Computed values

compound, symmetry, case, functional, remark, result, experimental value
NaFeP2S7, C2, -, LAK, -, maximum atom-resolved spin moment 2.789 Bohr magnetons, -
orthorhombic NaLiO₈Cl₂, Amm2, -, HSE03, -, theoretical E_g^dir 7.384 eV, -
corundum-type gallium oxide, -, under biaxial strain of -1% in the (112̄0) plane, DFT (PBE), -, effective mass of electrons 0.21 m_0, "Ga2O3 (alpha (corundum, rhombohedral), R-3c): electron mass 0.297 m_e (film, in the basal plane, infrared ellipsometry)"
Ge2Si, I-4m2, -2% biaxial strain in the (110) plane, r2SCAN meta-GGA, -, theoretical E_g^dir 0.478 eV, -
tetragonal SrPbTi₂O₆, P4/mmm, under biaxial strain of +0.5% in the (001) plane, DFT (PBE), -, mean atomic volume 12 A^3/atom, -
orthorhombic Mg₃ZnO₄, Pmmm, -, DFT (PBEsol), -, length of lattice vector a 2.993 Å; b-axis lattice constant 4.224 Å; c lattice constant 5.973 Å; density 4.448 g/cm3; nearest-neighbor distance averaged over all atoms 2.104 Å; d_min(Zn–first shell) 2.112 Å, -
Ti2NbVSi4, Pmmm, -3% biaxial strain in the (001) plane, DFT (PBEsol), -, "N(E) within ~0.2 eV of E_F 0.591 states/eV per atom; energy difference ΔE with respect to the unstrained lattice 12.05 meV/atom; average in-plane normal stress (+ tensile, − compressive) -5.028 GPa", -
tetragonal NaBaZrBiO₆, P4₂/mmc, -, r2SCAN meta-GGA, doubtful, m_h* (harmonic average over directions) 1.974 m_0, -